Calculated properties

With MACE-MPA-0 (machine-learned potential), we obtain for TiAuAg [No. 107] a volume of 17 Å³/atom.
With rev-vdW-DF2, we obtain for Zr₃PtS₈ [No. 164] a formation energy of -1.4 eV/atom.
Calculations on CaCoF6 [R-3m] with PET-OMat-S (machine-learned potential) yield a volume of 12 Å³/atom.
With DFT (r2SCAN), we obtain for Ni₃Cu [No. 25] a calculated band gap of 0.0 eV.
With DFT (PBEsol), we obtain for Zr₄CoNi₃Ge₄ [No. 121] a volume of 15 Å³/atom.
With DFT (r2SCAN), we obtain for Na₂AgCuTe₂ [No. 187] a hole mass (harmonic mean over directions) of 0.175 m_e.
With SevenNet-0 (machine-learned potential), we obtain for NdSiO [C2/m] (remark: not the ground state) a volume of 19 Å³/atom.
Calculations on Co₂B₃ [No. 194] with DFT (LDA) yield a density of states within about 0.2 eV of the Fermi level of 0.465 states/eV per atom.
Calculations on Na₂Ta₂Se₃S [No. 156] with hybrid DFT (HSE06) yield a lattice constant a of 3.476 Å, a lattice constant c of 14.79 Å, a density of 7.265 g/cm³, a mean distance to the nearest neighbour of 2.641 Å, a shortest distance from Se to its first shell of neighbours of 2.596 Å and a longest distance from Se to its first shell of neighbours of 2.926 Å.
With DFT (r2SCAN), we obtain for Na₂TeCl₄Br₂ [No. 139] a calculated smallest direct gap of 2.674 eV.
Calculations on HgIn₄P₄Te [No. 160] with DFT (PBEsol) yield a volume of 27 Å³/atom.
With PBEsol+SOC, we obtain for NaMoGa2F6 [Fm-3m] a largest spin moment on one atom of 2.478 μB and a largest orbital moment on one atom, in size of 0.075 μB.
Calculations on Ti₅Cd₃ [No. 65] with rMS-RPBEl yield a volume of 18 Å³/atom.
With DFT (LDA), we obtain for BaTaAs₂ [No. 194] a volume of 23 Å³/atom.
With r2SCAN+rVV10, we obtain for NbCoCu₄ [No. 216] (lattice parameters set to NbIrCu₄ values) a density of states within about 0.2 eV of the Fermi level of 0.589 states/eV per atom, a spin polarisation near the Fermi level of 0.56 % and a largest spin moment on one atom of 1.703 μB.
Calculations on K₃SbO₄ [No. 218] (ε_biax = -3% in the (001) plane) with DFT (r2SCAN) yield an electron effective mass of 0.50 m_e.
With MS1, we obtain for MgSc₂N [No. 194] (ε_biax = -1.5% in the (0001) plane) a density of states within about 0.2 eV of the Fermi level of 0.897 states/eV per atom.
With PET-OMAD-S+D3(BJ) (machine-learned potential), we obtain for C₃H₆N₂S [No. 14] (at p = 0.5 GPa) (remark: without LO-TO splitting) a highest zone-center phonon of 3359 cm-1.
Calculations on CdSiO3 [Pmma] with r2SCAN+rVV10 yield a volume of 12 Å³/atom. As measured, CdSiO3 (P21/c) has a volume of 12.62 Å³/atom (293 K, diffraction).
With DFT (r2SCAN), we obtain for MgCd₂HgS₄ [No. 121] a volume of 25 Å³/atom.
Calculations on Y₄ScP₅ [No. 87] with DFT (r2SCAN) yield a formation energy of -1.8 eV/atom.
With DFT (r2SCAN), we obtain for SnGeS4 [P-42c] (on the lattice of SnGeSe4) an elastic constant C33 of 32.00 GPa, an elastic constant C44 of 14.50 GPa, a Poisson's ratio (Hill average) of 0.205, a longitudinal speed of sound in a polycrystal of 3.058 km/s, a transverse speed of sound in a polycrystal of 1.863 km/s and an elastic Debye temperature of 198.2 K.
Calculations on Ir₈Ge [No. 139] with DFT (PBEsol) yield a formation energy of 0.1 eV/atom.
With r2SCAN-L, we obtain for C₂H₄S₂ [No. 33] (+0.75% shear deformation between [010] and [100]) (remark: doubtful: the cell may not be fully relaxed) an electron effective mass of 2.68 m_e.